RbKSn2O3 (R-3m) / LDA / bulk modulus B_0: 37 GPa
In₄AsPN₂ (#111) / r2SCAN+rVV10 / bulk modulus B_0: 92 GPa
tiemannite (HgSe) / GGA-PBE / bulk modulus B_0: 42 GPa; vs measured: bulk modulus 51.6 GPa (zinc blende, high-pressure elastic constant measurement)
HfWC (#156) / GGA-PBE / bulk modulus B_0: 237 GPa
HfZrTiN₃ (#107) / PET-OMat-S (machine-learned potential) / bulk modulus B_0: 248 GPa
ZrTi₂N₃ (#71) / MACE-MPA-0 (machine-learned potential) / bulk modulus B_0: 248 GPa
InAlO₃ (#161) / SevenNet-0 (machine-learned potential) / bulk modulus B_0: 161 GPa
HfGeSn₂O₈ (#71) / MACE-MPA-0 (machine-learned potential) / bulk modulus B_0: 177 GPa
ordered Sn₀.₅Ge₀.₂₅Si₀.₂₅ (#115) / GGA-PBEsol / bulk modulus B_0: 56 GPa
AgCuNiSn (#31) / PET-OMat-S (machine-learned potential) / bulk modulus B_0: 111 GPa
GaB₃P₄ (#215) / GGA-PBEsol / bulk modulus B_0: 139 GPa
Fe₃Co₂ (#69) / EAM (force field) / bulk modulus B_0: 181 GPa